| compound | symmetry | system | experimental value | method | remark | result |
|---|---|---|---|---|---|---|
| In$_2$AlAs$_2$Sb | P3m1 | (11$\bar{2}$0) surface plane, 4.3 Å film | - | DFT (PBE) | doubtful: it includes the strain energy of another functional's geometry | surface energy σ 0.31 J m-2 |
| Y2ScInN4 | I-4m2 | (100) surface, 4.8 Å film | - | DFT-LDA | - | electron affinity (EA) 2.81 eV |
| 3R-molybdenum disulfide | R3m | atomically thin sheet, 2 layers | - | DFT-LDA | - | cleaving energy 0.21 J m-2 |
| Mg$_2$CdZn$_2$O$_5$ | R3m | Mn atom occupying a Zn lattice site (site 1 of 2), 16.7% Mn | - | PBEsol+U | doubtful | calculated largest spacing between adjacent energy levels near the Fermi level 0.254 eV |
| CoNiSi$_4$ | P4/mmm | - | - | WC | - | D(E) averaged from about 0.2 eV below to about 0.2 eV above E$_F$ 0.184 states/eV per atom |
| InGa$_2$Al$_2$As$_2$P$_3$ | Cm | - | - | MACE-MPA-0 (machine-learned potential) | - | G$_{VRH}$ 37.90 GPa; VRH Young's modulus 98.10 GPa; max. Γ phonon freq. (computed cell) 409.3 cm-1; formation energy referenced to the Cm phases of InGa$_2$Al$_2$As$_5$ and InGa$_2$Al$_2$P$_5$ -2.465 meV atom⁻¹; isotropic Poisson ratio (VRH) 0.294; H$_V$ (empirical estimate) 5.723 GPa |
| Na₂Ag₄NbBiTe₈ | Amm2 | - | - | DFT (PBEsol) | - | formation energy referenced to the I$\bar{4}$2m phases of NaAg$_2$NbTe$_4$ and NaAg$_2$BiTe$_4$ 4.792 meV atom⁻¹ |
| ordered GaP$_{0.5}$As$_{0.5}$ | P3m1 | (11$\bar{2}$0) surface plane, 5.9 Å film | - | DFT (PBEsol) | - | valence band maximum below the vacuum level 5.46 eV |
| ordered Sr$_{0.5}$Ca$_{0.5}$ | P4/mmm | - | - | DFT (PBE) | - | D(E) averaged from about 0.4 eV below to about 0.4 eV above E$_F$ 1.268 states/eV per atom |
| In | I4/mmm | - | a = 3.25, c = 4.95 Å (tetragonal), density = 7.28 g/cm³ (A6, tetragonal, x-ray) | r2SCAN meta-GGA | - | lattice parameter along the a axis 3.893 Å; unit cell dimension c 3.517 Å; ρ 7.153 g/cm3; mean NN distance 3.267 Å; shortest interatomic distance 3.267 Å |
| orthorhombic iridium monosilicide | - | - | volume = 13.99 Å³/atom (diffraction) | PBE+rVV10L | - | volume 14.3 Å³/atom |
| tetragonal zirconia | - | (100) surface plane, 10.8 Å film | - | DFT (PBEsol) | - | valence band maximum below the vacuum level 5.80 eV |
| PtAgCu$_3$ | R3m | neutral Pt vacancy, 35-atom cell | - | DFT (PBE) | - | average outward displacement of the defect's nearest neighbors -0.047 Å; largest displacement magnitude among host-lattice atoms 0.070 Å |
| perovskite magnesium metagermanate | - | (100) surface plane, 10.3 Å film | - | DFT (PBEsol) | - | electron affinity (EA) 4.28 eV |
| AuAg3 | P63/mmc | - | - | PET-OMAD-S (machine-learned potential) | - | volume 16.7 Å³/atom |
| tungstenite (tungsten disulfide) | P6$_3$/mmc | neutral W vacancy, 24-atom cell | - | HSE06 hybrid DFT | - | calculated E$_{gap}$ (HOMO-LUMO) 0.194 eV |
| orthorhombic Ag$_3$Sn | - | - | a = 4.78, b = 5.968, c = 5.184 Å (diffraction, on the paper's own axes), density = 9.93 g/cm³ (Cu3Ti type (oP8)) | DFT (PBE) | - | lattice parameter along the a axis 4.889 Å; lattice constant b 6.089 Å; unit cell dimension c 5.219 Å; ρ 9.454 g/cm3; mean NN distance 2.980 Å; shortest interatomic distance 2.972 Å |
| TiHfCN | R3m | (11$\bar{2}$0) surface plane, 9.4 Å film | - | PET-OMAD-S (machine-learned potential) | - | surface energy σ 3.34 J m-2 |
| In$_2$GaAs$_3$ | Imm2 | (100) surface plane, 4.2 Å film | - | PBE+D3 | - | electron affinity (EA) 3.58 eV |
| Hg2ZnS2Se | P3m1 | - | - | MACE-MPA-0 (machine-learned potential) | - | volume 26.0 Å³/atom |
| CsNa3 | P4/mmm | - | - | DFT (PBE) | - | formation enthalpy 0.04 eV atom⁻¹ |
| TiWAl | Fmm2 | (001) surface plane, 14.0 Å film | - | DFT (PBEsol) | - | mean NN distance 2.653 Å; distance between the top and bottom atomic planes of the slab 12.10 Å; shortest interatomic distance 2.497 Å |
| cobalt aluminide | - | (100)-oriented slab, about 8 Å thick (on the ordered crystal's own axes) | - | WC | - | magnetization M 0.30 μ_B/atom |
| ordered In$_{0.5}$Al$_{0.5}$N | Pmc2$_1$ | (010) surface plane, 17.3 Å film | In0.5Al0.5N (alloy, wurtzite, P63mc): optical gap = 2.56 eV (film, sputtered on sapphire, degenerate n-type 10^20-10^21 cm-3, Burstein-Moss shifted) | HSE06@PBE | - | calculated band gap E$_g$ 2.16 eV |
| Be4PdZn | F-43m | In substituting for Zn, 1 in 4 | - | DFT-LDA | - | substitutional energy 0.94 eV |
| Si$_5$C$_2$Ge$_2$Sn | R3m | - | - | DFT-LDA | - | D(E) averaged from about 0.4 eV below to about 0.4 eV above E$_F$ 0.234 states/eV per atom; G$_{VRH}$ 46.31 GPa; VRH Young's modulus 119.2 GPa; single-crystal elastic constant C11 128.7 GPa; single-crystal elastic constant C12 55.83 GPa; single-crystal elastic constant C13 64.43 GPa |
| Ca$_2$F$_3$Cl | R3m | - | - | r2SCAN meta-GGA | - | calculated band gap E$_g$ 6.71 eV |
| Mg$_3$NH$_3$ | Pm$\bar{3}$m | Li atom occupying a Mg lattice site, 1 in 12 | - | DFT (PBEsol) | - | substitutional energy 1.98 eV |
| Cs$_2$Pt$_3$S$_4$ | Fmmm | - | - | DFT (PBE) | - | directionally averaged hole effective mass (harmonic mean) 2.148 m_0 |
| antimony selenide | Pnma | atomically thin sheet, 2 layers | Sb2Se3 (orthorhombic, Pbnm setting, Pnma): ionisation energy = 5.13 eV ((100) face, XPS valence band edge and secondary electron cut-off) | PBE+D3(BJ) | - | valence band maximum below the vacuum level 4.96 eV |
| Ag$_2$PdSn | Pmmn | (001) surface plane, 10.3 Å film | - | PET-OMat-S (machine-learned potential) | - | surface energy σ 0.80 J m-2 |
| molybdenum diarsenide | C2/m | (100) surface plane, 7.9 Å film | - | DFT (PBEsol) | - | mean NN distance 2.549 Å; distance between the top and bottom atomic planes of the slab 6.164 Å; shortest interatomic distance 2.506 Å |